We ran PBEsol on the point defect Sb_{Te} (next to 1 Hg and 3 Zn) in ordered Hg0.5Zn0.5Te (P3m1) (substitution level 1/18) and found that its substitution energy is 1.00 eV. We ran r2SCAN+D4 on the (10-11) face of Al2S3 (aluminium sulphide) (R-3c) (film thickness 5.0 Å) and found that its conduction band minimum below the vacuum level is 4.11 eV. When the (11-20) surface of GaAlPSb (P3m1) (4.1 Å film) is calculated with PBEsol+D3(BJ), the calculated bandgap is 1.56 eV. When GaAlO3 (R-3) is calculated with PBE, the unit-cell parameter a is 4.936 angstrom and the c-axis length is 13.41 angstrom. When the point defect Cr_{Mn} (site 1 of 2) in Mn2Pt2SnSb (R3m) (25% Cr doping) is calculated with PBEsol, the unit-cell parameter a is 4.326 angstrom, the c-axis length is 21.20 angstrom, the average distance from the dopant site to its 4 nearest neighbors is 2.656 angstrom and the change in cell volume per atom is -0.048 %. We ran LDA on Bi2O2Se (bismuth oxyselenide) (I4/mmm) and found that its calculated max. energy gap near EF is 0.405 eV and its calculated energy gap between occupied and unoccupied states is 0.405 eV. In experiments on MgS (Fm-3m), the formation enthalpy is -84.39 kcal/mol (298 K). We ran r2SCAN on rock-salt MgS (Fm-3m) (remark: doubtful: it includes the strain energy of another functional's geometry) and found that its formation energy is -1.68 eV atom⁻¹. We ran WC on a two-dimensional (2D) nanosheet of ordered PtSe1.5Te0.5 and found that its calculated bandgap is 0.00 eV. We ran PET-MAD-S 1.6 (machine-learned potential) on an ordered Mg0.75Hg0.25S0.25Te0.75(11-20) slab (P3m1) (film thickness 6.7 Å) and found that its surface formation energy is 0.31 J m⁻². When the point defect V_{Zn}⁰ in ordered Mg0.5Zn0.5O (P3m1) (36 atoms per supercell) is calculated with PBEsol, the average displacement of first-nearest-neighbor atoms away from the defect site is 0.238 angstrom and the max. displacement of host atoms is 0.321 angstrom. We ran PBE on the (100) surface of In2GaN3 (Cmc21) (15.6 Å film) and found that its conduction band minimum below the vacuum level is 4.75 eV. We ran PBEsol on the point defect V_{Al}⁰ (next to 6 Al, 2 Cu and 4 Mo) in Mo2CuAl5 (P4/mmm) (32 atoms per supercell) and found that its average displacement of first-nearest-neighbor atoms away from the defect site is -0.054 angstrom and its max. displacement of host atoms is 0.166 angstrom. When Ta2NbVO10 (Pm) is calculated with PBE, the mean atomic volume is 16.6 Å3/atom. We ran PBEsol on a neutral P vacancy (site 3 of 4) in TaWMo4P6 (Pmm2) (24-atom cell) and found that its density of states N(E) averaged over approximately EF ± 0.4 eV is 0.522 states/eV per atom. We ran r2SCAN on PbMgSe2 (R-3m) and found that its unit-cell parameter a is 4.097 angstrom, its c-axis length is 20.56 angstrom, its density is 6.494 g/cm^3, its average nearest-neighbor distance is 2.857 angstrom and its min. internuclear distance is 2.786 angstrom. When the point defect V_{N}⁰ (site 1 of 6) in InGa5N6 (Cm) (36 atoms per supercell) is calculated with PBEsol (remark: doubtful), the total spin magnetic moment of the cell is 0.330 μ_B and the max. atomic spin moment ms is 0.044 μ_B. We ran PBEsol on the point defect Ga_{In} (site 4 of 6) in In3As2Sb (P1) (substitution level 1/12) and found that its calculated energy gap between occupied and unoccupied states is 0.019 eV. We ran r2SCAN on the point defect Ge_{P} in Ag5PS4Cl2 (Amm2) (substitution level 1/4) and found that its substitution energy is 0.50 eV. We ran optB88-vdW on ordered Cs0.5K1.5SeS2 (Cm) (remark: doubtful: it includes the strain energy of another functional's geometry) and found that its enthalpy of mixing ΔH_mix from the Cm end members CsK3Se6 and CsK3S6 is -5.525 meV per atom. We ran r2SCAN on Co6Fe4NiPt (Fmm2) (remark: doubtful: it includes the strain energy of another functional's geometry) and found that its formation energy is -0.03 eV atom⁻¹. When bulk SiO2 (P42/mnm) is measured, the optical gap is 8.75 eV (single crystal, 290 K, optical absorption threshold). When the (110) face of stishovite (silicon dioxide) (film thickness 8.9 Å) is calculated with HSE06@PBE, the calculated bandgap is 5.59 eV. As measured, GaP (zinc-blende, F-43m) has a surface energy of 1.9 J/m² ((110) face). When the (10-10) surface of wurtzite GaP (P63mc) (10.0 Å film) is calculated with SevenNet-0 (machine-learned potential), the surface formation energy is 0.63 J m⁻². When In2Al4NP5 (P1) is calculated with mBJ, the calculated max. energy gap near EF is 0.660 eV and the calculated energy gap between occupied and unoccupied states is 0.660 eV. We ran PBE on the point defect V_{Ti}⁰ in Ta3Ti (Fm-3m) (32 atoms per supercell) and found that its density of states N(E) averaged over approximately EF ± 0.4 eV is 1.444 states/eV per atom.